DFT (PBEsol) run on BaAu2GaSi [P4/nmm] finished: density of states N(E) averaged over approximately EF ± 0.4 eV = 0.497 states/eV per atom
EAM (force field) run on PdAu4Ag3 [I4/mmm] finished: elastic stiffness c44 = 51.44 GPa, νH = 0.388, aggregate compressional wave velocity VP = 3.564 km/s, shear sound speed (polycrystalline) = 1.522 km/s, Debye temperature from elastic wave velocities = 201.2 K
HSE12s run on Ag2HgI4 [I-42m] finished: calculated energy gap = 2.44 eV; vs experimental value: Ag2HgI4 (I-4): band gap 2.45 eV (nanostructure, diffuse reflectance)
DFT (r2SCAN) run on Pt8ZnCd5Al2 [Amm2] finished: mean interatomic distance between cadmium and its 12 nearest neighbouring atoms = 2.849 Å
HSE06+D3(BJ) run on Bi3Sb3S2Te7 [P1], I_Te defect (site 1 of 7), 1 in 14 (remark: doubtful: it includes the strain energy of another functional's geometry) finished: energy of substitution = -0.06 eV
DFT (PBEsol) run on MgAl2O4 spinel, Pb_Mg defect, 1 in 8 (remark: doubtful: two programs disagree under PBEsol) finished: energy of substitution = 6.10 eV
DFT (PBEsol) run on Sr3V2O8 [R-3m], P_V defect, 1 in 8 finished: energy of substitution = -0.31 eV
DFT (PBEsol) run on Co4Pt3 [I4/mmm] finished: density of states N(E) averaged over approximately EF ± 0.2 eV = 0.933 states/eV per atom, DOS spin polarization near EF = -50.91 %, G_Hill = 118.9 GPa, VRH-averaged elastic modulus E = 308.8 GPa, elastic stiffness c11 = 475.4 GPa, elastic stiffness c12 = 120.2 GPa